Calculated properties

PBE predicts that Nb3Mo2CN4 (space group Amm2) (+0.75% biaxial strain in the (001) plane) has a density of states within about 0.2 eV of the Fermi level of 0.218 states/eV per atom, an energy relative to the unstrained cell of 2.654 meV/atom and a mean in-plane stress, positive in tension of 5.497 GPa.
SevenNet-0 (machine-learned potential) predicts that Ni2Fe3 (space group C2/m, #12) (-0.75% strain applied along the [001] axis) has an energy relative to the unstrained cell of 0.445 meV/atom and a uniaxial stress, positive in tension of -1.682 GPa.
PBEsol gives Ga3AlAs2Bi2 (space group Cm, #8) a mean distance from the Bi site to its 4 nearest neighbours of 2.710 Å.
Experiment gives V2Zr (Fd-3m) a volume of 17.15 Å³/atom (diffraction). r2SCAN+SOC predicts that C15 V2Zr has a volume of 16.4 Å³/atom.
r2SCAN gives Hf8C3N3 (space group Cm) (Cm order with 67% unlike pairs) a volume of 13.6 Å³/atom.
SevenNet-0+D3(BJ) (machine-learned potential) gives GeTiO4 (space group P63mc, #186) a volume of 22.9 Å³/atom.
PBEsol gives GeSi2N4 (space group Imma) (+1.12% shear strain between [010] and [001]) (remark: without LO-TO splitting) a top optical phonon of 903 cm-1.
PBEsol gives cubic double perovskite Sr2MgTeO6 (space group Fm-3m, #225) a calculated smallest direct gap of 2.571 eV.
PET-MAD-S 1.6 (machine-learned potential) gives MgCdSTe (space group R3m, #160) ((10-10) in-plane biaxial strain of +3%) an energy relative to the unstrained cell of 11.71 meV/atom and a mean in-plane stress, positive in tension of 2.115 GPa.
rVV10 predicts that ReSeTe (space group P-6m2, #187) has a density of states within about 0.2 eV of the Fermi level of 0.858 states/eV per atom, a spin polarisation near the Fermi level of 13.91 % and a largest spin moment on one atom of 0.512 μB.
PBE gives Zn3HgS4 (space group P3m1, #156) a volume of 21.7 Å³/atom.
PBE+D3(BJ) gives In3GaSe4 (space group P3m1) (+2% uniaxial strain along [11-20], other dimensions held) a calculated band gap of 0.18 eV.
PET-OMat-S (machine-learned potential) predicts that Ni3PtCo3 (space group R3m, #160) has an energy of formation of 0.04 eV/atom.
Measurements on Si (Fd-3m) find an electron mass of 0.26 mₑ (a conductivity mass). PBEsol predicts that 4H-Si (space group P63/mmc) has a mean electron mass of 0.30 m_e.
optB88-vdW predicts that GeSb2S4 (space group I-4m2, #119) has an energy relative to the R3m structure of 81.40 meV/atom.
optB88-vdW gives NbMoSn2S8 (space group Pmm2) (+2.25% biaxial strain in the (010) plane) a density of states within about 0.4 eV of the Fermi level of 0.444 states/eV per atom.